Crystal; Symmetry; Case; Method; Remark; Result; lab value
Cs2WCl6 (cesium hexachlorotungstate(IV)); Fm-3m; on the lattice of Rb2WCl6; r2SCAN meta-GGA; -; incompressibility 23 GPa; -
HfV3O8 (hafnium vanadium oxide); C2/m; -; SCAN; doubtful: it includes the strain energy of another functional's geometry; formation energy from the elements -2.92 eV per atom; -
Zn-Pb-Bi compound Zn2PbBi; Pm; -; GGA-PBEsol; -; volume 23.1 Å3/atom; -
TiSe2O6; P21/c; +0.8% biaxial strain in the (001) plane; GGA-PBEsol; -; volume 14.2 Å3/atom; unstrained TiSe2O6 (P21/c): volume 13.75 Å³/atom (diffraction)
ZrNb4N5 (zirconium niobium nitride); I4/mmm; -; r2SCAN meta-GGA; -; average DOS within approximately ±0.2 eV of the Fermi level 0.374 states/eV per atom; -
SnZn3Zr4O12 (tin zinc zirconium oxide); Im-3; -; GGA-PBEsol; -; "m_h* (harmonic average over directions) 4.787 m₀; polycrystalline shear modulus in the Voigt-Reuss-Hill approximation 77.76 GPa; Young's modulus (Voigt–Reuss–Hill average) 206.0 GPa; elastic stiffness coefficient c11 338.7 GPa; elastic stiffness coefficient c12 123.8 GPa"; -
GaAl3P2Sb2; P-4m2; -; SevenNet-l3i5 (machine-learned potential); -; formation energy from the elements -0.35 eV per atom; -
V2O5 (divanadium pentoxide); Pmmn; -1% uniaxial strain along [100]; r2SCAN meta-GGA; -; calculated E_g^dir 2.194 eV; unstrained V2O5 (Pmmn): smallest direct gap 2.3 eV (powder, diffuse reflectance)
Ba2TiPbO6; Amm2; +3% biaxial strain in the (001) plane; HSEsol; -; calculated E_g^dir 1.753 eV; -
HfTi2WO8 (hafnium titanium tungsten oxide); Imm2; -; HSE06 hybrid DFT; doubtful: the run may have ended in a false, metastable or unconverged electronic or spin state; magnetic moment 0.00 μB per atom; -
ferroelectric orthorhombic zirconium(IV) oxide; -; -; r2SCAN meta-GGA; -; "unit-cell edge length a 5.288 Å; cell length b 5.076 Å; c-axis length 5.100 Å; density 5.979 g/cm³; mean nearest-neighbour (NN) spacing 2.070 Å; smallest first-neighbour distance of oxygen 2.041 Å"; "a = 5.26, b = 5.068, c = 5.077 Å (diffraction, on the paper's own axes); ZrO2 (phase not stated): density 6.1 g/cm³ (ceramic, hot isostatically pressed)"
Sr4As2O; I4/mmm; +1.5% uniaxial strain along [110]; DFT-LDA; -; calculated E_g^dir 1.124 eV; -
SnGeO3; Amm2; -; DFT-LDA; without LO-TO splitting; top zone-centre optical mode 727 cm-1; -
Pb2TaSnO6 (lead tantalum tin oxide); P4/mmm; -; DFT-LDA; doubtful: it includes the strain energy of another functional's geometry; formation energy from the elements -2.06 eV per atom; -
GeMg2Se3; P-3m1; -; RPBE; without LO-TO splitting; top zone-centre optical mode 306 cm-1; -
K2CuGaH6 (potassium copper gallium hydride); Fm-3m; at 3 GPa; GGA-PBEsol; -; "unit-cell edge length a 7.375 Å; density 3.601 g/cm³; mean nearest-neighbour (NN) spacing 1.976 Å"; -